DFT results

At the TPSS level, a 2D slab of rhombohedral Cr$_{2}$Se$_{2}$Te [R3m, #160] (3-layer) shows a calculated bandgap of 0.00 eV.

At the PBE+D4 level, orthorhombic Ga$_{4}$AlP$_{5}$ [Imm2, #44] shows a calculated bandgap of 1.67 eV.

At the PBE level, YRu3Si2 [P6/mmm] shows a calculated bandgap of 0.00 eV.

Experiment gives WO3 (P21/c) a band gap of 2.7 eV (n-type). According to PBEsol, a (100)-oriented tetragonal WO$_{3}$ surface [P4/ncc, #130] (7.9 Å thick) has a calculated bandgap of 1.90 eV.

At the PBE level, GaAl2P3 [Cc] shows a calculated bandgap of 1.66 eV.

According to HSEsol, monoclinic CdZn$_{5}$S$_{3}$Se$_{3}$ [Cm, #8] has a calculated bandgap of 2.23 eV.

According to PBEsol, monoclinic Pd$_{3}$PtHg$_{2}$Te$_{6}$ [C2/m, #12] has a calculated bandgap of 0.00 eV.

At the rSCAN level, a (110)-oriented orthorhombic TiVGe$_{4}$ surface [F222, #22] (6.5 Å thick) shows a calculated bandgap of 0.00 eV.

At the r2SCAN level, a thin (110)-oriented layer of Hf$_{2}$Au (around 9 Å in thickness) shows a calculated bandgap of 0.00 eV.

According to PBEsol, a (001) film of SrS (about 12 Å thick, with Pb for the outermost Sr) has a calculated bandgap of 1.41 eV.

At the r2SCAN level, a (11$\bar{2}$0)-oriented rhombohedral InB$_{3}$P$_{2}$Sb$_{2}$ surface [R3m, #160] (9.3 Å thick) shows a calculated bandgap of 0.55 eV.

At the RPBE level, cubic Mg$_{3}$CdO$_{4}$ [P$\bar{4}$3m, #215] shows a calculated bandgap of 2.04 eV.

At the HSE06 level, a (110)-oriented orthorhombic CdHgTe$_{2}$ surface [Pmc2$_{1}$, #26] (8.0 Å thick) shows a calculated bandgap of 1.69 eV.

Measurements on bulk CsCl (Pm-3m) find a band gap of 8.3 eV. At the rVV10 level, a (001)-oriented rock-salt CsCl surface [Fm$\bar{3}$m, #225] (10.6 Å thick) shows a calculated bandgap of 4.34 eV.

According to LDA, a 2D slab of trigonal YBr [P$\bar{3}$m1, #164] (2-layer) has a calculated bandgap of 0.00 eV.

Measurements on bulk SiO2 (P42/mnm) find an optical gap of 8.75 eV (single crystal, 290 K, optical absorption threshold). At the HSEsol level, the (100) surface of stishovite (SiO2) [P42/mnm] (6.3 Å film) shows a calculated bandgap of 6.36 eV.

According to PBE, a thin (100)-oriented layer of BaHCl (around 9 Å in thickness) has a calculated bandgap of 3.62 eV.

According to MS2, a (111)-oriented cubic PdAl$_{2}$ surface [Fm$\bar{3}$m, #225] (17.2 Å thick) has a calculated bandgap of 0.00 eV.

At the HSE06@PBE level, a 2D slab of monoclinic Sb$_{4}$S$_{3}$Te$_{3}$ [Cm, #8] (2-layer) shows a calculated bandgap of 0.56 eV.

Experimentally, bulk PbSnS2 (Pnma) has an optical gap of 1.05 eV. At the rev-vdW-DF2 level, a 2D slab of monoclinic PbSnS$_{2}$ [P2$_{1}$/m, #11] (1 layer thick) shows a calculated bandgap of 1.38 eV.

In the lab, bulk Si (BC8, Ia-3) shows a band gap of 0.03 eV (direct). At the HSE03 level, a (001)-oriented cubic Si surface [Ia$\bar{3}$, #206] (hydrogen-terminated film, 13.3 Å thick) shows a calculated bandgap of 0.48 eV.

According to revPBE, the (0001) surface of NiSi2 [P-3m1] (5.3 Å film) has a calculated bandgap of 0.00 eV.

In the lab, WSSe (P3m1) shows an optical gap of 1.84 eV (film, 1 layer, photoluminescence band centre). According to HSE06@PBE, a sheet of WSSe [P-3m1] (3 layers) has a calculated bandgap of 1.37 eV.

According to PBEsol0, rhombohedral AlGaPAs [R3m, #160] has a calculated bandgap of 2.44 eV.

According to TPSS, monoclinic W$_{2}$S$_{3}$Se [P2$_{1}$/m, #11] has a calculated bandgap of 0.82 eV.

At the HSE06@PBE level, a (110)-oriented tetragonal MgCdO$_{2}$ surface [P4/mmm, #123] (6.9 Å thick) shows a calculated bandgap of 1.77 eV.

According to HSE06@PBE, tetragonal BaSr$_{3}$F$_{4}$Cl$_{4}$ [I4mm, #107] has a calculated bandgap of 7.18 eV.

At the RPBE level, Ta3Nb4VC5N3 [Cm] shows a calculated bandgap of 0.00 eV.

At the PBEsol level, a (010)-oriented monoclinic GaAlSb$_{2}$ surface [Cm, #8] (8.2 Å thick) shows a calculated bandgap of 0.00 eV.

According to HSE06, trigonal TiSi$_{3}$C$_{4}$ [P3m1, #156] has a calculated bandgap of 1.69 eV.

At the r2SCAN level, the (11-20) surface of Al4C2Si [R-3m] (5.3 Å film) shows a calculated bandgap of 0.00 eV.

As measured, K2PdCl4 (P4/mmm) has an optical gap of 1.83 eV (single crystal, 8 K, optical absorption). At the HSE06 level, tetragonal K$_{2}$PdCl$_{4}$ [P4/mmm, #123] shows a calculated bandgap of 3.23 eV.